Simulation summary

Sr2MgH6 (P-3m1) was studied in r2SCANh, where its volume per atom equals 12.0 Å³/atom.
Within r2SCAN, H4 Mo3 Ru3 (P3m1) is found to have a volume per atom of 9.5 Å³/atom.
Within PBE, F7 Fe2 K1 (I4/mmm) is found to have a volume per atom of 13.7 Å³/atom.
Within r2SCAN, Ba1 O3 Rh1 (Pm-3m) is found to have a volume per atom of 13.0 Å³/atom. In the lab, Ba1 O3 Rh1 (P63/mmc) shows a volume of 13.78 Å³/atom (diffraction).
Au1 K1 Te1 (Cmme) was studied in r2SCAN, where its volume per atom equals 34.8 Å³/atom. In the lab, Au1 K1 Te1 (P63/mmc) shows a volume of 30.36 Å³/atom (diffraction).
Br6 Na3 Y1 (P21/c) was studied in r2SCAN, where its volume per atom equals 29.6 Å³/atom.
Within r2SCAN, Bi1 F4 Tl1 (I41/amd) is found to have a volume per atom of 17.4 Å³/atom.
Within PBE, Ir1 Li1 Sn4 (I4/mcm) is found to have a volume per atom of 21.4 Å³/atom. In the lab, it shows a volume of 20.35 Å³/atom (diffraction).
Mg2 O7 V2 (C2/m) was studied in r2SCAN, where its volume per atom equals 12.0 Å³/atom. Measurements on Mg2 O7 V2 (P-1) find a volume of 12.13 Å³/atom (diffraction).
Within HSEsol, Cd2 K1 Te4 Y1 (C2/m) is found to have a volume per atom of 35.3 Å³/atom.
CsTaS3 (Cmc21) was studied in r2SCAN+rVV10, where its volume per atom equals 27.9 Å³/atom.
Cs3 Ni1 O6 (P-1) was studied in r2SCAN+U, where its volume per atom equals 22.7 Å³/atom.
C4 N1 V1 W4 (Pmm2) was studied in r2SCAN, where its volume per atom equals 10.1 Å³/atom.
Within r2SCAN+rVV10, In1 K1 Sc2 Se4 (P2/m) is found to have a volume per atom of 25.4 Å³/atom.
Bi2 K2 Pd1 (Cmcm) was studied in r2SCAN, where its volume per atom equals 34.4 Å³/atom.
Within HSE06, RbInH (R-3m) is found to have a volume per atom of 28.9 Å³/atom.
Within r2SCAN, Ce2 Ge5 Rh3 (Ibam) is found to have a volume per atom of 18.4 Å³/atom.
Within PBE, In1 Ti3 (Pm-3m) is found to have a volume per atom of 18.1 Å³/atom.
Ag3F8 (P-1) was studied in HSE06, where its volume per atom equals 16.4 Å³/atom. Experiment gives Ag3F8 (P21/c) a volume of 13.71 Å³/atom (diffraction).
Ca1 Fe1 H1 O3 (P-3m1) was studied in r2SCAN+rVV10, where its volume per atom equals 11.4 Å³/atom.
Al6 C3 N2 (R-3m) was studied in PBE, where its volume per atom equals 11.4 Å³/atom. Measurements on it find a volume of 11.08 Å³/atom (diffraction).
Within r2SCAN+rVV10, Cl1 Co1 (P63/mmc) is found to have a volume per atom of 15.6 Å³/atom.
Within PBE, Ho5 Tl3 (I4/mcm) is found to have a volume per atom of 28.2 Å³/atom.
Al1 Lu1 O3 (P63/mmc) was studied in r2SCAN, where its volume per atom equals 11.3 Å³/atom.